Calculated properties

Compound, Symmetry, System, Theory, Volume [Å³/atom], measured
Fe2CoNi, P4/mmm, +0.5% biaxial strain in the (100) plane, MEAM (force field), 11.6, -
AlGa2Sb3, "P3m1, #156", biaxially strained by +1% in the (10-10) plane, r2SCAN, 29.5, -
carbon dioxide (CO2), "P4_2/mnm, #136", pressure: 9 GPa, r2SCAN+D3(BJ)-ATM, 7.7, "CO2 (Pa-3) at ambient pressure: volume = 14.82 Å³/atom (150 K, diffraction)"
C4HfTa3, "Pm-3m, #221", biaxially strained by +2% in the (111) plane, PBE, 11.8, -
La4Y2O9, C2/m, -0.75% biaxial strain in the (001) plane, r2SCAN, 15.2, -
GaSiV6, "Pm-3, #200", -, PBEsol, 12.9, -
CaRuO3, Pnma, -1.6% uniaxial strain along [100], CHGNet 0.3.0 (machine-learned potential), 11.7, unstrained CaRuO3 (Pnma): volume = 11.29 Å³/atom (diffraction)
tetragonal SrC2, I4/mmm, -3% uniaxial strain along [110], PBEsol, 18.3, unstrained SrC2 (I4/mmm): volume = 19.09 Å³/atom (diffraction)